DFT results

trigonal lithium hexafluorozirconate / PET-OMAD-S (machine-learned potential) / K0 58 GPa
Cu2CdSiS2Te2 [#5] / MS-PBEl / enthalpy of formation -0.3 eV per atom
Ta3W2Mo3 [#47] / DFT-PBEsol (remark: doubtful: two programs disagree under PBEsol) / refractive index at 589 nm 2.996 / imaginary refractive index (589 nm) 3.113 / imaginary refractive index (193 nm) 3.031
Mn4ZnGaC2 [#187] / DFT (r2SCAN) / mean density of states in a window of roughly ±0.2 eV centred on EF 0.356 states/eV per atom / spin polarisation of the electronic states near the Fermi level -27.43 % / maximum atom-resolved spin moment 2.722 μB
PbAu2SiS4 [#23] / PET-MAD-S 1.6 (machine-learned potential) / volume 24 Å^3/atom
NbPt3 [#221], uniaxial [001] strain of -0.75% / DFT (r2SCAN) / volume 16 Å^3/atom; vs experimental value: unstrained NbPt3 (P21/m): volume = 15.35 Å³/atom (diffraction)
SrCaPd2Cd4Si2 [#5] / optB88-vdW / mean density of states in a window of roughly ±0.2 eV centred on EF 0.497 states/eV per atom
Rb3MnO4 [I-42m], at 2 GPa / mBEEF / magnetization M 0.2 Bohr magnetons per atom
C12H10CuN12 [P-1] / DFT (LDA) / magnetization M 0.0 Bohr magnetons per atom
Tl3SbF6 [R3] / MS-PBEl / electron effective mass m* 1.01 mₑ
BaFe2Si [#194] / DFT-PBEsol (remark: doubtful) / mean density of states in a window of roughly ±0.2 eV centred on EF 0.788 states/eV per atom
SrHfPb2O6 [#216] / DFT-PBEsol / enthalpy of formation -2.1 eV per atom
Sr4ZnCdSn4O2S12 [#81], constrained to the Sr4ZnCdGe4O2S12 lattice / DFT-PBEsol (remark: doubtful) / direction-averaged hole mass mh (harmonic mean) 0.529 mₑ
TlInBiH [#156] / r2SCAN+rVV10 / second-order elastic constant C13 18.95 GPa / second-order elastic constant C33 27.03 GPa / second-order elastic constant C44 21.76 GPa / Poisson's ratio (Voigt–Reuss–Hill average) 0.243
PbHg2Zn3Se6 [Pmm2], on the lattice of CdHg2Zn3Se6 / DFT-PBEsol / strong optical absorption onset E_onset at 10 μm⁻¹ 1.829 eV / optical reflectance for 589 nm light 34.67 % / refractive index at 589 nm 3.569 / imaginary refractive index (589 nm) 0.988 / refractive index at 193 nm 1.883 / imaginary refractive index (193 nm) 1.981
carbon disulfide [#167] / r2SCAN+D3(BJ) / electron effective mass m* 2.04 mₑ
SrLa2FeO5 [#140] / PBE+U / maximum atom-resolved spin moment 3.660 μB
thallium nitrite [#152], (0001) plane strained biaxially by +1.2% / DFT-PBEsol / electron effective mass m* 1.05 mₑ
Ru2CuAl [#123] / hybrid DFT (HSE06) / mean density of states in a window of roughly ±0.2 eV centred on EF 0.434 states/eV per atom / mean Fermi speed 6.643 10⁵ m/s
Cu4Co8Sn3Si [#166], at a pressure of 2 GPa / DFT-PBEsol / spin polarisation of the electronic states near the Fermi level -3.43 % / maximum atom-resolved spin moment 0.199 μB
BiPO4 [I41/a] / DFT-PBEsol / volume 12 Å^3/atom; vs experimental value: BiPO4 (P21/m): volume = 13.44 Å³/atom (diffraction)
Tl2BaCd2Se4 [#12], constrained to the Cs2BaCd2Se4 lattice / hybrid DFT (HSE06) / calculated minimum direct energy gap 2.394 eV
NiAg2CuIn2 [P3m1], -3% biaxial strain in the (0001) plane / DFT-PBEsol / mean density of states in a window of roughly ±0.2 eV centred on EF 0.293 states/eV per atom / total energy per atom referenced to zero strain 20.80 meV/atom / ⟨σ∥⟩ (tension positive) -7.044 GPa
La3HfN2 [#139] / mBEEF / mean density of states in a window of roughly ±0.2 eV centred on EF 0.875 states/eV per atom